Comparing methods with experiment: volume

### TmTl3 (Pm-3m)
| source | value | notes |
|---|---|---|
| r2SCAN meta-GGA | 25.89 Å³/atom | calculated |
| DFT (PBE) | 26.93 Å³/atom | calculated |
| lab | 25.22 Å³/atom | diffraction |

### C17H12BrF5N2 (P1)
| source | value | notes |
|---|---|---|
| r2SCAN+rVV10 | 10.34 Å³/atom | calculated |
| lab | 11.10 Å³/atom | 293 K, diffraction |

### C8H5Cl2NO2S4 (P-1)
| source | value | notes |
|---|---|---|
| r2SCAN+rVV10 | 13.87 Å³/atom | calculated |
| lab | 14.67 Å³/atom | 293 K, diffraction |

### NaYbP2O7 (P21/c)
| source | value | notes |
|---|---|---|
| r2SCAN meta-GGA | 13.67 Å³/atom | calculated |
| lab | 13.67 Å³/atom | 293 K, diffraction |

### AgCSO3F3 (R-3)
| source | value | notes |
|---|---|---|
| optPBE-vdW | 14.48 Å³/atom | calculated |
| HSE06+D3(BJ) | 14.84 Å³/atom | calculated |
| DFT-LDA | 13.1 Å³/atom | calculated |
| r2SCAN+rVV10 | 13.82 Å³/atom | calculated |
| r2SCAN+D4 | 14.14 Å³/atom | calculated |
| lab | 14.78 Å³/atom | 100 K, diffraction |

### KMnO4 (Pnma)
| source | value | notes |
|---|---|---|
| PET-MAD-S 1.6 (machine-learned potential) | 15.74 Å³/atom | calculated |
| r2SCAN meta-GGA | 15.65 Å³/atom | calculated |
| HSE06 hybrid DFT | 16.79 Å³/atom | calculated |
| r2SCAN+U+rVV10 | 14.98 Å³/atom | calculated |
| DFT (PBEsol) | 15.83 Å³/atom | calculated |
| lab | 16.20 Å³/atom | diffraction |

### β-FeP4
| source | value | notes |
|---|---|---|
| DFT (PBEsol) | 14.19 Å³/atom | calculated |
| PET-OMat-S (machine-learned potential) | 14.51 Å³/atom | calculated |
| r2SCAN meta-GGA | 14.48 Å³/atom | calculated |
| DFT (PBE) | 14.65 Å³/atom | calculated |
| SevenNet-0 (machine-learned potential) | 14.67 Å³/atom | calculated |
| lab | 14.55 Å³/atom | diffraction |

### Th3N4 (R-3m)
| source | value | notes |
|---|---|---|
| DFT (PBE) | 17.05 Å³/atom | calculated |
| BLYP | 17.81 Å³/atom | calculated |
| DFT-LDA | 16.19 Å³/atom | calculated |
| RPBE | 17.36 Å³/atom | calculated |
| PBE0 | 16.82 Å³/atom | calculated |
| lab | 16.96 Å³/atom | diffraction |
| lab | 16.94 Å³/atom | diffraction |

### scheelite-type HfGeO4
| source | value | notes |
|---|---|---|
| DFT (PBE) | 10.63 Å³/atom | calculated |
| r2SCAN meta-GGA | 10.33 Å³/atom | calculated |
| DFT-LDA | 10.01 Å³/atom | calculated |
| DFT (PBEsol) | 10.2 Å³/atom | calculated |
| HSE06 hybrid DFT | 10.31 Å³/atom | calculated |
| lab | 10.34 Å³/atom | diffraction |

### LiEu4(CN2)3I3 (P63/mmc)
| source | value | notes |
|---|---|---|
| r2SCAN meta-GGA | 19.73 Å³/atom | calculated |
| lab | 19.74 Å³/atom | 293 K, diffraction |

### C2H8CdN4O8Re2S2 (P-1)
| source | value | notes |
|---|---|---|
| r2SCAN+rVV10 | 12.17 Å³/atom | calculated |
| lab | 12.76 Å³/atom | 292 K, diffraction |

### C5H14ClN3 (P21/c)
| source | value | notes |
|---|---|---|
| vdW-DF3-opt2 | 8.458 Å³/atom | calculated |
| optB88-vdW | 8.437 Å³/atom | calculated |
| rVV10 | 8.52 Å³/atom | calculated |
| r2SCAN+D3(BJ) | 8.518 Å³/atom | calculated |
| HSE06+D3 | 8.639 Å³/atom | calculated |
| lab | 8.91 Å³/atom | 120 K, diffraction |
| lab | 8.96 Å³/atom | 143 K, diffraction |

### CsFeH3CP2O10 (P21/c)
| source | value | notes |
|---|---|---|
| r2SCAN+U+rVV10 | 12.73 Å³/atom | calculated |
| lab | 12.91 Å³/atom | 295 K, diffraction |

### PbZrS3 (Pnma)
| source | value | notes |
|---|---|---|
| r2SCAN meta-GGA | 24.63 Å³/atom | calculated |
| PET-MAD-S 1.6 (machine-learned potential) | 24.68 Å³/atom | calculated |
| DFT (PBEsol) | 22.7 Å³/atom | calculated |
| DFT-LDA | 22.24 Å³/atom | calculated |
| DFT (PBE) | 25.17 Å³/atom | calculated |
| lab | 23.63 Å³/atom | diffraction |

### BiCu2O2(PO4) (Pnma)
| source | value | notes |
|---|---|---|
| r2SCAN+U | 11.94 Å³/atom | calculated |
| r2SCAN meta-GGA | 11.94 Å³/atom | calculated |
| r2SCAN+rVV10 | 11.77 Å³/atom | calculated |
| HSE06 hybrid DFT | 12.03 Å³/atom | calculated |
| lab | 11.86 Å³/atom | diffraction |

### Na3Ba2B6O12F (P63/m)
| source | value | notes |
|---|---|---|
| r2SCAN meta-GGA | 12.33 Å³/atom | calculated |
| lab | 12.32 Å³/atom | 296 K, diffraction |